Calculated properties

With LDA, we obtain for trigonal WNbSe3Te [P3m1, no. 156] (under biaxial strain of +2.25% in the (0001) plane) a density of states within about 0.2 eV of the Fermi level of 0.567 states/eV per atom.
With LDA+U, we obtain for rhombohedral Ti2SrB2O7 [R32, no. 155] (uniaxial strain ∥ [11-20]: +3%, transverse dimensions constant) a largest spin moment on one atom of 0.953 μB.
With WC, we obtain for monoclinic indium scandium aluminum nitride In2ScAlN4 [Cm, no. 8] (uniaxially strained by +1% along [100]) a volume of 14.0 Å³/atom.
With PBEsol, we obtain for tetragonal Sr2SbH [P4/mmm, no. 123] a calculated band gap of 0.00 eV.
Calculations on monoclinic Ta2PtP3F3 [Cm, no. 8] with PBE+D3(BJ) yield a formation energy of -1.17 eV/atom.
Calculations on orthorhombic vanadium niobium sulfide VNbS4 [Cmmm, no. 65] with PBEsol yield a volume of 18.2 Å³/atom.
Calculations on monoclinic titanium cobalt platinum silicide TiCo2PtSi4 [Pm, no. 6] (uniaxially strained by -2% along [100]) with PBE yield a volume of 13.7 Å³/atom.
Calculations on tetragonal calcium zirconium titanium oxide Ca2ZrTiO6 [I4/m, no. 87] with r2SCAN+rVV10 yield a volume of 12.1 Å³/atom.
With HSE06@PBE, we obtain for a two-dimensional crystal of indium bromide InBr an electron affinity of 2.41 eV.
Calculations on Pd5AuSn2 [Amm2] with optB88-vdW yield a density of states within about 0.2 eV of the Fermi level of 0.419 states/eV per atom.
With LDA, we obtain for GeSe [P63/mmc] a volume of 22.1 Å³/atom. Experiment gives GeSe (Pnma) a volume of 22.57 Å³/atom (diffraction).
With PBE, we obtain for orthorhombic Ta3Ga intermetallic [Cmmm, no. 65] a formation energy of -0.08 eV/atom.
Calculations on cubic sodium cadmium iodide Na6CdI8 [Fm-3m, no. 225] with PBEsol yield a density of 4.058 g/cm³, a mean distance to the nearest neighbour of 3.100 Å, a lattice constant a of 12.75 Å and a mean distance from the I site to its first shell of neighbours of 3.163 Å.
With PBE, we obtain for stannite-type SnCdCu2Se4 a lattice constant a of 5.922 Å, a lattice constant c of 11.61 Å, a density of 5.498 g/cm³ and a mean distance to the nearest neighbour of 2.499 Å. Experimentally, SnCdCu2Se4 (I-42m) has a = 5.831, c = 11.394 Å (stannite, 300 K) and a density of 5.76 g/cm³ (tetragonal).
With rigid-ion Morse (force field), we obtain for BaFe2SnO6 [P4/mmm] an elastic constant C11 of 208.0 GPa, an elastic constant C12 of 181.8 GPa, an elastic constant C13 of 95.49 GPa, an elastic constant C33 of 297.4 GPa and an elastic constant C44 of -127.1 GPa.
With PBEsol, we obtain for Sn4Ge9Pb3 [P3m1] a formation energy of 0.19 eV/atom.
With PBEsol, we obtain for orthorhombic vanadium ruthenium cobalt silicide V3RuCo2Si3 [Imm2, no. 44] (under biaxial strain of -2.4% in the (001) plane) a density of states within about 0.2 eV of the Fermi level of 0.474 states/eV per atom, an energy relative to the unstrained cell of 14.14 meV/atom and a mean in-plane stress, positive in tension of -6.786 GPa.
With PBE+D3(BJ), we obtain for hexagonal titanium rhenium selenide TiReSe4 [P-6m2, no. 187] (pressure: 1.5 GPa) a change in volume of -2.903 %.
Calculations on trigonal CrPCl [P3m1, no. 156] with rev-vdW-DF2 yield a mean electron effective mass of 1.10 m_e.
Calculations on monoclinic calcium manganese oxide CaMnO2 [C2/m, no. 12] with PBE yield a volume of 12.5 Å³/atom.
Calculations on tetragonal HgCu2I4 with GFN1-xTB (tight binding) yield an elastic constant C33 of 29.98 GPa, an elastic constant C44 of 14.66 GPa, a Poisson's ratio (Hill average) of 0.243, a longitudinal speed of sound in a polycrystal of 2.393 km/s, a transverse speed of sound in a polycrystal of 1.394 km/s and an elastic Debye temperature of 142.8 K.
With PBE+D3(BJ), we obtain for trigonal W4Se7Te [P3m1, no. 156] a volume of 20.4 Å³/atom.
Calculations on ZnCdTe2 [P3m1] (-2.25% uniaxial strain along [11-20]) with optB88-vdW yield a mean electron effective mass of 0.06 m_e.
With PBE, we obtain for Hg2ZnS3 [C2] a mean distance from the S site to its first shell of neighbours of 2.385 Å.